Simulation summary

SCAN run on intermetallic VCr2Mn3 in P4/mmm, no. 123, +3.38% shear, axes [001] and [110] finished: D(E) averaged from about 0.2 eV below to about 0.2 eV above E_F = 1.186 states/eV per atom
DFT (PBEsol) run on intermetallic Al4W5 in I4/mmm, no. 139 finished: D(E) averaged from about 0.2 eV below to about 0.2 eV above E_F = 0.615 states/eV per atom
BEEF-vdW run on lanthanum gallium silicide LaGa2Si2 in P-3m1, no. 164, at the lattice parameters of LaAl2Si2 finished: D(E) averaged from about 0.2 eV below to about 0.2 eV above E_F = 0.480 states/eV per atom
DFT (PBEsol) run on iron hemiboride in I4/mcm, no. 140, under an applied pressure of 1.5 GPa finished: D(E) averaged from about 0.2 eV below to about 0.2 eV above E_F = 0.844 states/eV per atom, spin polarization ratio near the Fermi energy = -9.78 %, largest on-site spin moment = 1.654 μB, E_MAE (easy axis > 0) = 0.045 meV atom⁻¹, magnetocrystalline anisotropy constant K (K > 0 for an easy axis) = 0.840 MJ/m³, μ_orb of the most magnetic element = 0.038 μB; vs lab value: Fe2B (I4/mcm) at ambient pressure: magnetic anisotropy constant 0.43 MJ/m³ (magnitude only); Fe2B (tetragonal CuAl2-type, I4/mcm) at ambient pressure: ordered moment 1.9 μB (for Fe)
r2SCAN meta-GGA run on intermetallic Fe3Co2Pt in P-3m1, no. 164 finished: D(E) averaged from about 0.2 eV below to about 0.2 eV above E_F = 0.911 states/eV per atom, spin polarization ratio near the Fermi energy = -70.89 %, largest on-site spin moment = 3.144 μB
r2SCAN+rVV10 run on Ir3Pd5 in P4/mmm finished: D(E) averaged from about 0.2 eV below to about 0.2 eV above E_F = 1.531 states/eV per atom
DFT-LDA run on Bi5As4Te in Immm, no. 71 finished: D(E) averaged from about 0.2 eV below to about 0.2 eV above E_F = 0.362 states/eV per atom
r2SCAN meta-GGA run on molybdenum selenide Mo2Se in P-3m1, no. 164, at the lattice parameters of Bi2Se finished: D(E) averaged from about 0.2 eV below to about 0.2 eV above E_F = 1.166 states/eV per atom
WC run on MoTe2F in R-3m, on the lattice of CrTe2F finished: D(E) averaged from about 0.2 eV below to about 0.2 eV above E_F = 0.774 states/eV per atom, avg. Fermi velocity v_F = 3.291 10⁵ m/s, spin polarization ratio near the Fermi energy = -3.55 %, largest on-site spin moment = 1.020 μB
r2SCAN meta-GGA run on barium palladium fluoride BaPdF5 in Immm, no. 71, +1% equibiaxial strain in (001) finished: D(E) averaged from about 0.2 eV below to about 0.2 eV above E_F = 0.090 states/eV per atom, strain energy = 1.273 meV atom⁻¹, average in-plane stress (σ_xx + σ_yy)/2 (tensile > 0) = 1.577 GPa
r2SCAN meta-GGA run on ordered Ta0.75Nb0.25Ru in I4/mmm, no. 139, under uniaxial strain of -1.6% in the [110] direction finished: D(E) averaged from about 0.2 eV below to about 0.2 eV above E_F = 0.754 states/eV per atom, strain energy = 4.784 meV atom⁻¹, tension-positive uniaxial stress = -5.949 GPa
DFT (PBEsol) run on hafnium titanium carbide HfTiC in P4/nmm, no. 129 finished: D(E) averaged from about 0.2 eV below to about 0.2 eV above E_F = 0.557 states/eV per atom
DFT (PBEsol) run on intermetallic WTi8 in I4/mmm, no. 139 finished: D(E) averaged from about 0.2 eV below to about 0.2 eV above E_F = 1.949 states/eV per atom
DFT (PBEsol) run on intermetallic Ag3Au3Sn2 in R3m, no. 160 finished: D(E) averaged from about 0.2 eV below to about 0.2 eV above E_F = 0.241 states/eV per atom
AM05 run on tungsten nickel phosphide WNiP in P-62m, no. 189 finished: D(E) averaged from about 0.2 eV below to about 0.2 eV above E_F = 0.698 states/eV per atom
r2SCAN-L run on calcium silver tin nitride Ca4AgSnN2 in Amm2, no. 38 finished: D(E) averaged from about 0.2 eV below to about 0.2 eV above E_F = 0.268 states/eV per atom
DFT-LDA run on intermetallic Mg6Rh2Pt in P-3m1, no. 164, +2% equibiaxial strain in (0001), other strain components zero finished: D(E) averaged from about 0.2 eV below to about 0.2 eV above E_F = 0.319 states/eV per atom
HSE06 hybrid DFT run on intermetallic RuAl3 in P6_3/mmc, no. 194 finished: D(E) averaged from about 0.2 eV below to about 0.2 eV above E_F = 0.205 states/eV per atom
HSE12 run on V5Se2 in I4/mmm, on the lattice of Nb5Se2 finished: D(E) averaged from about 0.2 eV below to about 0.2 eV above E_F = 0.677 states/eV per atom
GFN1-xTB (tight binding) run on zirconium selenide Zr3Se in Cmcm, no. 63, under uniaxial strain of +3% in the [010] direction finished: D(E) averaged from about 0.2 eV below to about 0.2 eV above E_F = 3.273 states/eV per atom
HSE06 hybrid DFT run on Ta2GaC in R-3m finished: D(E) averaged from about 0.2 eV below to about 0.2 eV above E_F = 0.382 states/eV per atom, avg. Fermi velocity v_F = 5.980 10⁵ m/s, Hill-averaged shear modulus G_H = 61.49 GPa, isotropic Young's modulus in the Voigt–Reuss–Hill (VRH) scheme = 166.5 GPa, elastic stiffness constant C11 = 347.9 GPa, elastic stiffness constant C12 = 114.4 GPa
HSE06 hybrid DFT run on intermetallic TiRh7 in Fm-3m, no. 225, +2% equibiaxial strain in (110) (remark: doubtful: the k-mesh, or the interpolation on it, may be too coarse) finished: D(E) averaged from about 0.2 eV below to about 0.2 eV above E_F = 0.828 states/eV per atom
HLE17 run on intermetallic Pd4Cu5 in Immm, no. 71 finished: D(E) averaged from about 0.2 eV below to about 0.2 eV above E_F = 0.253 states/eV per atom
HISS+SOC run on TaRh2Al5 in I4/mmm, at 6 GPa finished: D(E) averaged from about 0.2 eV below to about 0.2 eV above E_F = 0.117 states/eV per atom